Pt4Cu [#69]
functional: r2SCAN
volumetric mass density: 19.25 g/cc
mean nearest-neighbour distance: 2.688 Å
average distance from Cu to its 12 nearest neighbors: 2.679 Å

Mn2CaP2 [#164], +1.5% [0001] uniaxial strain, lateral dimensions fixed
functional: TPSS
remark: doubtful
energy relative to the unstrained structure: 1.741 meV per atom
applied uniaxial stress (σ > 0 for tension): 2.410 GPa

YRb2CsI6 [#146]
functional: SOGGA
formation enthalpy: -1.62 eV atom⁻¹

Al4PAs2Sb [#160]
functional: PBE0
calculated E_gap: 1.77 eV

SnGePb6 [#156]
functional: PBEsol
electronic DOS in a window of about ±0.2 eV centered on the Fermi energy: 0.309 states/eV per atom

Pt5In [P-62m], -1.6% biaxial strain in the (0001) plane
functional: vdW-DF-cx
electronic DOS in a window of about ±0.2 eV centered on the Fermi energy: 1.077 states/eV per atom
energy relative to the unstrained structure: 8.440 meV per atom
half-trace of the in-plane stress tensor (compression negative): -5.554 GPa

CuMn [#123]
functional: r2SCAN
calculated E_gap: 0.00 eV

double perovskite ScAgCs2Br6
functional: MGGAC
calculated min. direct gap: 3.620 eV

MgBaC2O6 [#148]
functional: RPA@r2SCAN
formation enthalpy: -2.34 eV atom⁻¹
measured: MgBaC2O6 (R-3c): formation enthalpy = -2351 kJ/mol (298.15 K, temperature dependence of the solubility product)

AuRb2Cl [#166]
functional: GAM
harmonic mean of the directional hole effective masses: 2.278 m_e
isotropic shear modulus μ (Hill approximation): 6.50 GPa
VRH-averaged elastic modulus E: 16.70 GPa
second-order elastic constant C11: 20.83 GPa
second-order elastic constant C12: 7.29 GPa

NaBeP [P4/nmm]
functional: LDA
formation enthalpy: -0.48 eV atom⁻¹

TaCs2OI4Br [#107]
functional: WC
volume per atom: 36.8 Å³ per atom

ZrV2S5Se [Cm]
functional: r2SCAN
remark: doubtful: it includes the strain energy of another functional's geometry
formation enthalpy: -1.21 eV atom⁻¹

Ag3NbS2TeSe [Cm], +2% biaxial strain in the (001) plane, other dimensions held
functional: r2SCAN
mean nearest-neighbour distance: 2.479 Å
shortest Te–neighbor distance in the first coordination shell: 2.732 Å
d_max from Te to its first coordination shell: 2.780 Å

MgLaCu [P4/nmm]
functional: PBEsol
volume per atom: 22.7 Å³ per atom

zircon-type VLuO4
functional: PBEsol
maximum phonon frequency at Γ (simulation cell): 906.7 cm⁻¹